First-principles data

compound, symmetry, case, functional, remark, result, observed
Mg3CTe, Pm-3m, -0.8% biaxial strain in the (001) plane, PBEsol+D3(BJ), -, "E_strain 1.181 meV per atom; average in-plane normal stress (+ tensile, − compressive) -1.394 GPa", -
ordered AlP₀.₆₂₅As₀.₃₇₅, Pm, -, DFT-LDA, -, E_form -0.57 eV atom⁻¹, -
Mo₄FeSe₈, F-43m, -, MACE-MPA-0 (machine-learned potential), -, Hill-averaged shear modulus G_H 38.77 GPa; aggregate Young's modulus Y (VRH) 100.9 GPa; stiffness matrix element C11 138.0 GPa; stiffness matrix element C12 57.72 GPa; stiffness matrix element C44 37.87 GPa; Poisson's ratio (Hill) 0.301, -
Cu₅Co₃, P-6m2, keeping the Cu₅Al₃ lattice, GGA-PBE, -, electronic DOS in a window of about ±0.2 eV centered on the Fermi energy 1.163 states/eV per atom; spin polarization near the Fermi level -71.52 %; maximum site-projected spin moment 1.745 μB, -
Hf3ZrO8, C222, -, LAK, -, electron effective mass m* 0.69 m0, -
Cu2ZnSnS4, I-42m, -2% uniaxial strain along [001], GGA-PBE, -, average lateral strain 0.766 %, -
CaFe2P2, I4/mmm, at 2.5 GPa, MACE-MPA-0 (machine-learned potential), doubtful: it relaxed to a cell whose proportions differ from the given one's by over 8%, atomic volume 14.5 Å^3/atom, CaFe2P2 (I4/mmm) at ambient pressure: volume = 14.84 Å³/atom (diffraction)
Co5Ag2Cu, P3m1, -, EAM (force field), -, lowest Γ-point phonon frequency excluding acoustic modes (imaginary reported as negative) 35.44 1/cm, -
TeSe₃, Cmmm, -, GGA-PBEsol, -, atomic volume 23.8 Å^3/atom, -
CaZn₂P₂, P-3m1, -, PET-MAD-S 1.6 (machine-learned potential), -, E_form -0.86 eV atom⁻¹, -
SbVBr₈, P2, -3% equibiaxial strain in (010), PBE+D3(BJ), -, maximum distance from V to its first-shell neighbors 2.609 Å; ε_zz (z normal to the (010) plane) 2.642 %, -
Zn₅HgSe₆, P3m1, -, Stillinger-Weber (force field), without LO-TO splitting, highest Γ-point phonon frequency 333 1/cm, -